Simulation summary

amorphous mixed oxide of indium, gallium and zinc in the atomic proportions 10:1:1, In atom (bonded to 6 O; to 5 O without the defect; 3.14 Å from the defect) at interstitial H (charge -1; as a hydroxyl; nearest metals In at 2.4 Å, In at 2.5 Å, In at 2.5 Å, In at 2.6 Å and In at 3.1 Å); HSE06 on r2SCAN geometries (remark: such values missed their lab check, which had only other elements; a learned potential made the glass; it may ionize in a larger cell; metals trap two of the electrons, and in HSE06 such forms are almost never as stable as charge +1; includes a lasting rearrangement of the glass; the sign means little, as η is near 1); nuclear quadrupole interaction constant C_Q(¹¹⁵In): -234 MHz
pair of neutral Ga and Ge atoms in vacuum, lowest-lying state found, measured from the free-atom dissociation limit; scalar-relativistic Hartree-Fock (remark: not checked against measurements); pair potential V(r) at r = 2 Å: 0.160 eV; pair potential V(r) at r = 2.2 Å: -0.987 eV
amorphous Si3N4 with 4.3 F and 4.3 NH per nm², etch step (*N)2SiF2 + HF(g) → (*N)SiF3 + *NH (HF breaking the Si-N back bond; once the site has reacted with 1 HF), at the Si that starts bonded to F at 1.58, F at 1.58, N at 1.72 and N at 1.74 Å, whose 1.72 Å bond breaks, 1.16 nm² cell; transition-state theory on r2SCAN+rVV10 (remark: this method missed its lab check on barriers; its edge-sharing tetrahedra may be unusually reactive; one patch of a glass that a learned potential made; one site of one small amorphous model; the surface is metastable, as it has a lower form); log10 of the reaction rate per free site in s⁻¹ from the gas phase at 1 Torr and 25 °C: -7.4; log10 of the reaction rate per free site in s⁻¹ from the gas phase at 1 Torr and 250 °C: -3.2; log10 of the reaction rate per free site in s⁻¹ from the gas phase at 1 Torr and 600 °C: -0.8; log base 10 of the per-second reaction rate constant of the adsorbed species at 25 °C: -4.6; log base 10 of the per-second reaction rate constant of the adsorbed species at 250 °C: 2.5; log base 10 of the per-second reaction rate constant of the adsorbed species at 600 °C: 6.3
orthorhombic Ni$_{2}$Si; rev-vdW-DF2; average volume per atom: 10.9 A^3/atom [expt.: volume 10.92 Å³/atom (diffraction)]
amorphous SiO$_{2}$ surface with an OH density of 4.1 nm⁻², reaction WF6 → WF5* + F* (opening one of the surface's Si-O bonds), 1.45 nm² supercell, gas pressure 10 Pa; transition-state theory on rev-vdW-DF2//r2SCAN+rVV10 (remark: this method missed its lab check on sticking probabilities; one patch of a glass that a learned potential made; the product can fall back, so it assumes a further step that takes 1 s; the slab has a lower form; with estimated vibrations); log10 of the net rate per site in s⁻¹ at 150 °C, ignoring competing reactions: -7.6; log10 of the net rate per site in s⁻¹ at 250 °C, ignoring competing reactions: -6.5; log10 of the net rate per site in s⁻¹ at 350 °C, ignoring competing reactions: -7.2; log10 of the net rate per site in s⁻¹ at 450 °C, ignoring competing reactions: -8.1
A15 Nb$_{3}$Si, at the r2SCAN equilibrium geometry; r2SCAN + Boltzmann transport with a constant relaxation time (remark: this method missed its lab check on Hall coefficients for a constant mean free path; the lattice has imaginary phonons at 295 K in one or more functionals); ordinary low-field Hall coefficient R$_{H}$ at 295 K (negative for electrons): 1.04 ×10⁻¹⁰ m³/C
CF$_{2}$O/Rh(111) adsorption system; rev-vdW-DF2 (remark: this method missed its lab check); ΔE$_{ads}$ (negative for stable adsorption): -0.57 eV; E$_{form}$ using H$_{2}$O, CH$_{4}$, HF and H$_{2}$ gases as references: 2.19 eV
monoclinic (P21/c) ZrO2 with Sb on 12.5% of the cation sites and compensating vacancies on 3.12% of the O sites, stress-free, one quasi-random Zr28Sb4O62 cell; r2SCAN+rVV10 (remark: not checked against measurements); isotropic aggregate bulk modulus, (K$_{V}$ + K$_{R}$)/2: 176 GPa; G$_{VRH}$: 76 GPa
HCN adsorbed on NiSi(111) exposing both Ni and Si atoms; detailed balance with unit sticking on r2SCAN+rVV10//rev-vdW-DF2 (remark: the same calculation in rev-vdW-DF2 missed its lab check on binding energies); log10(k$_{des}$/s⁻¹) at 200 °C: -7.6; log10(k$_{des}$/s⁻¹) at 300 °C: -3.2; log10(k$_{des}$/s⁻¹) at 400 °C: -0.1
Si, In–O complex (In$_{\mathrm{Si}}$–O$_{\mathrm{i}}$), charge 0, Cs symmetry, local vibrational mode: the highest of 2, an asymmetric Si-O-Si stretch; RPBE at r2SCAN's lattice; harmonic mode frequency ω (64-site supercell, Brillouin zone sampled at one point): 993 1/cm
Σ41 (910)[001] symmetric tilt grain boundary in fcc Cu; RPBE (remark: not checked against measurements; may depend on the cell's size); interfacial work of separation: 2.03 J m-2
amorphous mixed oxide of indium, gallium and zinc in the atomic proportions 5:1:3, Zn atom (with a share of the trapped electrons; neighbours O at 1.89, 2.01 and 2.03 Å; nearest metal In at 2.64 Å; 3.81 Å from the defect) at interstitial H (charge -1; as a hydroxyl; nearest metals Ga at 2.4 Å, Ga at 2.5 Å, In at 2.6 Å, Zn at 3.0 Å and In at 3.1 Å); HSE06 ΔSCF on r2SCAN geometries (remark: not checked against measurements; a learned potential made the glass; it may ionize in a larger cell; metals trap two of the electrons, and in HSE06 such forms are almost never as stable as charge +1; includes a lasting rearrangement of the glass; without the cell's charged background, about 0.2 eV higher per unit of positive charge); Zn 2p core-level binding energy shift relative to the Zn average in the defect-free film: -0.16 eV